- BaAl2O(BO3)2 [R32]: HSE06 computed lowest direct bandgap 6.43 eV, computed band gap with SOC 6.38 eV [experiment: optical gap 6.19 eV]
- rhombohedral Na7SbO6 [R3, #146]: r2SCANh computed lowest direct bandgap 3.56 eV, mass density 3.51 g/cm^3, energy relative to competing phases 45 meV atom⁻¹
- orthorhombic HgSnS [Pmn21, #31]: HSE06 computed lowest direct bandgap 1.82 eV, mass density 6.68 g/cm^3
- hexagonal BaAl2O4 [P6322, #182]: HSE06 computed lowest direct bandgap 5.77 eV [experiment: BaAl2O4 (P63): band gap 5.8 eV (approximate)]
- orthorhombic NbI2Br2 [Immm, #71]: HSE06+D3 computed lowest direct bandgap 1.70 eV, mass density 5.46 g/cm^3, energy relative to competing phases -22 meV atom⁻¹
- triclinic Sr6LaMn(BO3)6 [P-1, #2]: r2SCAN+U computed lowest direct bandgap 1.55 eV, computed band gap with SOC 1.55 eV
- orthorhombic LiCN [Pnma, #62]: r2SCANh computed lowest direct bandgap 7.05 eV, mass density 1.05 g/cm^3, energy relative to competing phases 304 meV atom⁻¹ [experiment: density 1.025 g/cm³ (orthorhombic)]
- Na4CuO3 [Cc]: r2SCAN+U computed lowest direct bandgap 1.56 eV